DFT results

rock-salt SrSe (space group #225), under biaxial strain of -3.6% in the (001) plane | AM05 | mean atomic volume: 28.3 Å³ per atom [measured: unstrained SrSe (Fm-3m): volume = 30.23 Å³/atom (diffraction)]
1T-PtS2 (space group P-3m1), at 1.5 GPa | M06-SX | calculated min. direct gap: 1.685 eV
Au2PdIn (space group I-4m2) | LDA (VWN) | density of states within about 0.2 eV of the Fermi energy: 0.406 states/eV per atom
hexagonal Mg$_4$Pt$_2$GaSi (space group #187) | r²SCAN+rVV10+SOC | heat of formation: -0.67 eV atom⁻¹
hexagonal ScTiB$_4$ (space group #191), 2:2 superlattice | r²SCAN+D3(BJ)-ATM | density of states within about 0.4 eV of the Fermi energy: 0.214 states/eV per atom
trigonal Hf$_3$SSe$_4$Te (space group #156), uniaxially strained by +0.5% along [11$\bar{2}$0] | vdW-DF2 | density of states within about 0.2 eV of the Fermi energy: 0.181 states/eV per atom
rhombohedral LuZnPO (space group #166), uniaxially strained by -0.8% along [1$\bar{1}$00] | r2SCAN meta-GGA | strain-induced change in total energy: 0.529 meV/atom | tension-positive uniaxial stress: -1.355 GPa
tetragonal CuAgB$_2$S$_4$ (space group #82), +2.4% biaxial strain in (100), no Poisson relaxation | HSE06 hybrid DFT | calculated min. direct gap: 3.191 eV | strain-induced change in total energy: 12.03 meV/atom | mean in-plane normal stress in the tension-positive convention: 5.028 GPa